First-principles data

formula	space group	case	functional	remark	high-frequency dielectric constant	lab value
BaSm2CuO5	Pnma	on the r2SCAN+U structure	DFT-HSE06	on the structure from r²SCAN+U	4.31	-
Li2B4O7	I4_1cd	-	DFT-r2SCAN	-	2.51	-
CsCl-type CsI	-	on the r2SCAN+rVV10 structure	DFT-HSE06	on the structure from r²SCAN+rVV10	3.19	electronic permittivity 3.09 (298 K)
α-BiB3O6	-	on the r2SCAN+D4 structure	DFT-r2SCAN	-	3.39	electronic permittivity 2.9 (monoclinic, single crystal, along b, 300 K, polarized IR reflectivity)
chalcopyrite ZnGeP2	I-42d	on the r2SCAN structure	r²SCAN with independent particles and HSE06's gap	-	9.96	electronic permittivity 10.07 (chalcopyrite)
CdI2-type CoBr2	-	-	BLYP	it relaxed far from the starting structure	3.68	-
Bi3FeMo2O12	C2/c	-	PBE0	-	4.90	-
Sr3Cr2O8	R-3m	on the r2SCAN+U structure	DFT-HSE06	on the structure from r²SCAN+U	3.68	-